Computed values

At the HSE12s level, AuCu3-type YSn3 (space group Pm-3m) shows a volume of 25.8 Å³ per atom. According to r2SCAN, tetragonal HgS (mercury sulfide) (space group #119) has a volume of 26.2 Å³ per atom. Experiment gives HgS (F-43m) a volume of 25.05 Å³/atom (diffraction). According to rigid-ion Morse (force field), trigonal SrZn$_7$O$_8$ (strontium zinc oxide) (space group #156) has an elastic constant C44 of 30.11 GPa, a Poisson's ratio (Hill average) of 0.402, a longitudinal speed of sound in a polycrystal of 5.345 km/s, a transverse speed of sound in a polycrystal of 2.162 km/s and an elastic Debye temperature of 312.4 K. At the PET-MAD-S 1.6+D3(BJ) (machine-learned potential) level, β-InSe (started as P63/mmc) shows an elastic constant C44 of 8.49 GPa and a Poisson's ratio (Hill average) of 0.278. According to rev-vdW-DF2, As4Se3 (space group R-3m) has a lowest optical phonon at the zone centre (negative if imaginary) of 36.16 cm⁻¹. At the LDA level, cubic W (space group #227) (+2.25% biaxial strain in the (001) plane) shows a volume of 16.3 Å³ per atom. Experimentally, unstrained W (Im-3m) has a volume of 15.85 Å³/atom (298 K, diffraction). At the r2SCAN level, cubic VGe (vanadium germanide) (space group #198) shows a Poisson's ratio (Hill average) of 0.297, a longitudinal speed of sound in a polycrystal of 6.147 km/s, a transverse speed of sound in a polycrystal of 3.301 km/s and an elastic Debye temperature of 453.2 K. At the PBEsol level, TaTi2Mo13 (space group P4/mmm) shows a bulk modulus of 253 GPa. At the MACE-MPA-0 (machine-learned potential) level, trigonal HgCu$_3$S$_3$Te (space group #156) shows a lowest optical phonon at the zone centre (negative if imaginary) of 27.92 cm⁻¹. At the WC level, cubic intermetallic TaAu$_3$ (space group #221) shows a density of states within about 0.2 eV of the Fermi level of 1.728 states/eV per atom and a mean Fermi velocity of 2.069 10⁵ m/s. According to r2SCAN+D3(BJ), 1T-HfS$_2$ (-1% uniaxial strain along [0001]) has a mean electron mass of 0.62 electron masses. At the revTPSS level, monoclinic Zr$_6$CN$_5$ (space group #12) (+2% uniaxial strain along [010], other dimensions held) shows a calculated band gap of 0.00 eV. According to HSE06, cubic NpTe (neptunium telluride) (space group #225) has a net moment of 2.26 μB per atom. At the WC level, rhombohedral Ba$_2$CaB$_6$O$_{12}$ (space group #148) shows a mean electron mass of 0.55 electron masses. According to HSE06+D3, triclinic C$_6$H$_{14}$N$_4$O$_4$S$_2$ (space group #2) has a volume of 10.2 Å³ per atom. When it is measured, the volume is 10.37 Å³/atom (100 K, diffraction). According to vdW-DF, Ba2Cu4Sn2SeS5Te2 (space group P1) has a hole mass (harmonic mean over directions) of 0.804 m_e. At the r2SCAN level, orthorhombic intermetallic Sc$_2$Zn$_5$Pb (space group #38) shows an energy of formation of -0.27 eV per atom. According to PET-OMat-S (machine-learned potential), WC-type ZrSe has an energy of formation of -1.35 eV per atom. At the GW (G₀W₀@r2SCAN) level, orthorhombic Ca$_2$CdPBi (space group #36) (-0.75% uniaxial strain along [100]) shows a calculated smallest direct gap of 1.030 eV. At the HSE06 level, orthorhombic Ba$_3$Ga$_2$Ge$_2$ (barium gallium germanide) (space group #71) shows a calculated band gap of 0.00 eV. According to PBEsol, KSrCO3F (space group P-6m2) (-2% biaxial strain in the (0001) plane) has a static permittivity of 9.8. According to N12, tetragonal intermetallic LaAg$_2$AlPb (space group #141) (remark: doubtful: it includes the strain energy of another functional's geometry) has an energy of formation of -0.29 eV per atom. According to r2SCAN+D3(BJ), trigonal Hf$_3$Br$_2$Cl$_4$ (space group #156) has a volume of 22.2 Å³ per atom. At the PBEsol level, Cs4MoS4 (space group P-43m) shows a net moment of 0.22 μB per atom. According to SevenNet-l3i5 (machine-learned potential), tetragonal intermetallic Sc$_5$RhZn$_4$ (space group #123) has a bulk modulus of 80 GPa. According to PBEsol, monoclinic Cu$_3$AsS$_4$ (space group #7) has a volume of 17.8 Å³ per atom. Experiment gives Cu3AsS4 (Pmn21) a volume of 18.27 Å³/atom (diffraction). According to TPSS, rhombohedral KNaSrCaI$_6$ (space group #146) (remark: doubtful: it includes the strain energy of another functional's geometry) has an energy of formation of -1.68 eV per atom. According to PBEsol+DMFT, Ta3Nb2CrC6 (space group P3m1) (-4.5% uniaxial strain along [1-100]) has a largest lasting moment of a d shell in the paramagnet of 1.172 μB, a largest instantaneous moment of a d shell of 2.166 μB and a mass enhancement of the quasiparticles of 2.059. At the HSE06 level, AlLiSe2 (space group I-42d, #122) shows a calculated band gap of 4.00 eV. In experiments on AlLiSe2 (Pna21), the band gap is 3.6 eV (powder, optical band gap). According to r2SCAN+rVV10, monoclinic PbGe$_2$Cl$_6$ (space group #12) (-3% uniaxial strain along [100]) has a hole mass (harmonic mean over directions) of 2.353 m_e. According to HSE06, tetragonal intermetallic TiNi$_5$Cu$_2$ (space group #139) has a density of states within about 0.2 eV of the Fermi level of 0.232 states/eV per atom. According to HSE06, NaLiV2Se3S (space group C2/m) (+3% biaxial strain in the (001) plane) has a calculated band gap of 0.70 eV.